{"compound": "orthorhombic CuNiF4", "space_group": "Cmmm, #65", "method": "SevenNet-0 (machine-learned potential)", "V/N [Å3/atom]": 11.6}
{"compound": "trigonal TaW2MoN4", "space_group": "P-3m1, #164", "method": "r2SCAN", "ΔHf [eV atom⁻¹]": -0.53}
{"compound": "trigonal Zn2SeTe", "space_group": "P3m1, #156", "method": "LAK", "V/N [Å3/atom]": 26.9}
{"compound": "Chevrel Mo6LiS8", "method": "PBE", "ΔHf [eV atom⁻¹]": -0.78}
{"compound": "rhombohedral K4CrPtF12", "space_group": "R-3m, #166", "system": "under biaxial strain of +1.5% in the (0001) plane", "method": "r2SCAN", "magnetization M [μ_B/atom]": 0.11}
{"compound": "trigonal In2GaP3", "space_group": "P3m1, #156", "system": "under biaxial strain of +1% in the (0001) plane", "method": "GFN1-xTB (tight binding)", "E(ε) − E(0) [meV/atom]": 1.947, "average in-plane normal stress (+ tensile, − compressive) [GPa]": 1.237}
{"compound": "GeSnSSe", "space_group": "P4/mmm", "method": "PET-MAD-S 1.6 (machine-learned potential)", "ΔHf [eV atom⁻¹]": -0.26}
{"compound": "cubic TiNbCo4", "space_group": "F-43m, #216", "method": "PBE", "DOS within ~0.2 eV of EF [states/eV per atom]": 1.365, "near-EF spin polarization [%]": -14.44, "maximum site-projected spin moment [μB]": 0.463}
{"compound": "cubic BaSnO3", "space_group": "Pm-3m", "method": "HSE06@PBE", "calculated energy gap [eV]": 2.51, "experimental value": "band gap = 3.1 eV (perovskite)"}
{"compound": "cubic iron (Fe)", "space_group": "Fm-3m, #225", "method": "LDA", "V/N [Å3/atom]": 9.6, "experimental value": "volume = 11.58 Å³/atom (diffraction)"}
{"compound": "trigonal Pb3Si5", "space_group": "P3m1, #156", "method": "PBE", "V/N [Å3/atom]": 27.4}
{"compound": "tetragonal hydrogen chloride (HCl)", "space_group": "I4mm, #107", "system": "under 1 GPa", "method": "PET-MAD-S 1.6+D3(BJ) (machine-learned potential)", "V/N [Å3/atom]": 16.8, "experimental value": "HCl (Cmc21) at ambient pressure: volume = 19.77 Å³/atom (diffraction)"}
{"compound": "rock-salt germanium carbide", "space_group": "Fm-3m, #225", "system": "+3% equibiaxial strain in (001), other strain components zero", "method": "LDA", "DOS within ~0.2 eV of EF [states/eV per atom]": 0.460, "average electron speed at the Fermi level [10⁵ m/s]": 6.974, "E(ε) − E(0) [meV/atom]": 23.44, "average in-plane normal stress (+ tensile, − compressive) [GPa]": 11.67}
{"compound": "RuPt", "space_group": "P-6m2", "system": "+3% biaxial strain in the (11-20) plane, other dimensions held", "method": "optB88-vdW", "calculated energy gap [eV]": 0.00}
{"compound": "hexagonal Mg2ZnO3", "space_group": "P-6m2, #187", "method": "LDA", "CBM effective mass [m_e]": 0.29}
{"compound": "51R-silicon carbide", "system": "+2% equibiaxial strain in (0001), other strain components zero", "method": "SevenNet-0 (machine-learned potential)", "E(ε) − E(0) [meV/atom]": 13.09, "average in-plane normal stress (+ tensile, − compressive) [GPa]": 9.576}